Simulation summary

At the MACE-MPA-0 (machine-learned potential) level, PbHg2ZnTe4 [I-4] shows a cell volume per atom of 38 A^3/atom.
At the LDA level, strontium zirconium trioxide [R3c, #161] (remark: doubtful) shows a cell volume per atom of 13 A^3/atom. Measurements on SrZrO3 (Pnma) find a volume of 13.79 Å³/atom (diffraction).
At the rVV10 level, ordered GaSe0.625S0.375 [P3m1, #156] (P = 0.5 GPa) shows a cell volume per atom of 24 A^3/atom.
According to HSE, TiV2Mn [Fm-3m, #225] has a cell volume per atom of 13 A^3/atom.
At the PET-OMat-S (machine-learned potential) level, Ni2CoTaO6 [R3, #146] shows a cell volume per atom of 11 A^3/atom.
At the GGA-PBEsol level, ordered Cd0.25Hg0.25Zn0.5Se0.125S0.875 [Pm, #6] shows a cell volume per atom of 22 A^3/atom.
At the GGA-PBEsol level, Zr2N2Te [Immm, #71] (+1% biaxial strain parallel to (001)) shows a cell volume per atom of 19 A^3/atom.
At the rigid-ion Morse (force field) level, Ba4Ge3O10 [I4/mmm, #139] shows a cell volume per atom of 13 A^3/atom.
At the GGA-PBEsol level, HfTa4Mo [Amm2, #38] shows a cell volume per atom of 18 A^3/atom.
At the rev-vdW-DF2 level, Hf2Sn3Te10 [P-3m1] shows a cell volume per atom of 32 A^3/atom.
According to PBEsol+D3, chalcopyrite magnesium germanium diphosphide (+3% biaxial strain parallel to (001)) has a cell volume per atom of 22 A^3/atom.
At the GGA-PBEsol level, Ca2SiSe4 [P21/m] shows a cell volume per atom of 25 A^3/atom.
At the r2SCAN+D3(BJ) level, TaWZr2S8 [P3m1, #156] shows a cell volume per atom of 21 A^3/atom.
At the r²SCAN level, TiNiGe [P-62m, #189] shows a cell volume per atom of 14 A^3/atom.
According to rVV10, La3Te4 [R-3m, #166] has a cell volume per atom of 38 A^3/atom. In the lab, La3Te4 (I-43d) shows a volume of 31.88 Å³/atom (diffraction).
At the PET-OMat-S (machine-learned potential) level, CrCu3 [Pmmn] (+2% biaxial strain in the (001) plane) shows a cell volume per atom of 13 A^3/atom.
At the SevenNet-0+D3(BJ) (machine-learned potential) level, stannite CZGeSe [I-42m, #121] (+2% biaxial strain parallel to (100)) shows a cell volume per atom of 22 A^3/atom. When unstrained Cu2ZnGeSe4 (I-42m) is measured, the volume is 21.73 Å³/atom (diffraction).
According to GGA-PBEsol, ordered Zr2PtZn0.75Hg0.25 [Immm, #71] (+1.5% biaxial strain parallel to (001)) has a cell volume per atom of 18 A^3/atom.
According to r²SCAN, Mn6B2Si [Immm] has a cell volume per atom of 9 A^3/atom.
At the PET-OMAD-S (machine-learned potential) level, BaGa2Se2Te2 [Cccm, #66] shows a cell volume per atom of 31 A^3/atom.
At the SOGGA level, ordered Cd0.4Hg0.6S [R3m, #160] (+2.4% [1-100] uniaxial strain) shows a cell volume per atom of 25 A^3/atom.
At the HSE level, Cu2ZnGaTe4 [I-4, #82] (-1% [100] uniaxial strain) shows a cell volume per atom of 27 A^3/atom.
According to rev-vdW-DF2, Cu2MoSe4 [Fmm2, #42] (remark: doubtful: it relaxed to a cell whose proportions differ from the given one's by over 8%) has a cell volume per atom of 23 A^3/atom.
According to r2SCAN+D3(BJ), C2N4O4S3 [C2/c, #15] (-3% biaxial strain parallel to (001)) has a cell volume per atom of 14 A^3/atom. As measured, unstrained C2N4O4S3 (C2/c) has a volume of 15.61 Å³/atom (293 K, diffraction).
According to LDA, cobalt diphosphide [Pa-3, #205] has a cell volume per atom of 13 A^3/atom.
At the r²SCAN level, Co3Ni5 [P4/mmm, #123] shows a cell volume per atom of 11 A^3/atom.
According to vdW-DF3-opt2, B1 zinc telluride has a cell volume per atom of 23 A^3/atom. In the lab, ZnTe (F-43m) shows a volume of 28.08 Å³/atom (diffraction).
According to rVV10, CI2Se4 [Pna21, #33] (remark: doubtful: it relaxed to a cell whose proportions differ from the given one's by over 8%) has a cell volume per atom of 30 A^3/atom.
According to r²SCAN, W5Mo7 [P2/m, #10] (+1% biaxial strain parallel to (001)) has a cell volume per atom of 16 A^3/atom.
At the MACE-MPA-0 (machine-learned potential) level, IrAgCuAl5 [P3m1] shows a cell volume per atom of 16 A^3/atom.
At the GGA-PBEsol level, Mo2Al3 [I4/mmm] shows a cell volume per atom of 15 A^3/atom.
At the GGA-PBEsol level, BaSrMnVO6 [F-43m, #216] shows a cell volume per atom of 11 A^3/atom.